First-principles data

Crystal; Space group; System; Method; Remark; Result; lab value
NbO8Ta2Ti; Imm2; -; PET-OMat-S (machine-learned potential); without LO-TO splitting; highest-frequency Γ mode without LO–TO splitting 701 cm⁻¹; -
L10 CuNi; -; -; GGA-PBE; -; heat of formation 0.05 eV/atom; -
CdHgS2; P-4m2; -; GGA-PBE; -; cell volume per atom 26.4 Å³/atom; -
Al2GaInN4; P3m1; +1% equibiaxial strain in (11-20); GGA-PBEsol; -; cell volume per atom 12.0 Å³/atom; -
AlCoLa2O6; P4/mmm; -; GGA-PBE; doubtful; DOS within ~0.2 eV of E_F 0.196 states/eV per atom; -
antiperovskite Cr3GaN; -; -; PET-OMat-S (machine-learned potential); -; bulk modulus 196 GPa; -
rock-salt VC; Fm-3m; at 3 GPa; GGA-PBE; -; "DOS within ~0.2 eV of E_F 0.557 states/eV per atom; Fermi velocity averaged over the Fermi surface 4.716 10⁵ m/s"; -
MgSiN2; R3m; +1.5% biaxial strain in the (0001) plane; AM05; doubtful; harmonic average of the effective mass of holes over crystal directions 0.840 m₀; -
CoFeMn; P3m1; +2.4% axial strain in the [11-20] direction; r²SCAN; -; net spin moment 2.27 μB per atom; -
BiSbSe3; C2/m; -; PET-OMat-S+D3(BJ) (machine-learned potential); without LO-TO splitting; highest-frequency Γ mode without LO–TO splitting 193 cm⁻¹; -
trigonal elemental selenium; -; -; r²SCAN+D3(BJ); -; "polycrystalline shear modulus in the Voigt-Reuss-Hill approximation 10.92 GPa; Young's modulus (Voigt–Reuss–Hill average) 27.56 GPa; c11 20.71 GPa; c12 7.56 GPa; c13 19.76 GPa"; shear modulus = 6.46 GPa (gray), Young's modulus = 24 GPa, C11 = 18.7 GPa (hexagonal, single crystal, 300 K), C12 = 6.6 GPa (at room temperature, on a single crystal), C13 = 26.2 GPa (hexagonal, single crystal, 300 K)
BiO3Ru; P4mm; 20 GPa; rev-vdW-DF2; -; theoretical band gap 0.00 eV; -
WTe2; -; sheet; GGA-PBEsol; -; CBM depth below vacuum 3.52 eV; -
As4Li7Ta; C2/c; -; PET-OMat-S+D3(BJ) (machine-learned potential); -; heat of formation -0.70 eV/atom; -
wurtzite AlN; P63mc; -1.6% biaxial strain in the (10-10) plane; GLLB-SC; -; theoretical band gap 6.58 eV; unstrained AlN (P63mc): band gap = 6.02 eV
HfNb3Si8; C222; -; PET-MAD-S 1.6 (machine-learned potential); -; cell volume per atom 14.8 Å³/atom; -
GaIn3SSe3; P3m1; +1% equibiaxial strain in (0001); PET-OMAD-S+D3(BJ) (machine-learned potential); -; "energy relative to the unstrained structure 1.435 meV/atom; ⟨σ_∥⟩ (tension positive) 0.885 GPa"; -
Ba2BiTaO6; Amm2; on the lattice of Pb2BiTaO6; DFT-LDA; -; electron effective mass 1.05 m₀; -
YScAlN3; P21; -; SevenNet-l3i5 (machine-learned potential); -; softest optical mode frequency at q = 0 (negative if unstable) 148.1 cm⁻¹; -
NbTa; Cmmm; -; GGA-PBEsol; -; bulk modulus 196 GPa; -
SrBi2O6; P-31m; -1.5% uniaxial strain along [0001]; MACE-MPA-0 (machine-learned potential); -; "energy relative to the unstrained structure 0.676 meV/atom; uniaxial tensile stress (negative in compression) -0.849 GPa"; -
Ba3ZnP2S; P4/mmm; at 1 GPa; PET-MAD-S 1.6 (machine-learned potential); -; softest optical mode frequency at q = 0 (negative if unstable) 35.67 cm⁻¹; -
PPbSr; P-6m2; -; PET-OMat-S (machine-learned potential); -; "c11 67.34 GPa; c12 87.71 GPa; c13 4.78 GPa; c33 64.00 GPa; c44 16.34 GPa"; -
potassium hexabromoselenate(IV) (K2SeBr6); Fm-3m; -; GGA-PBEsol; -; bulk modulus 15 GPa; bulk modulus = 16.7 GPa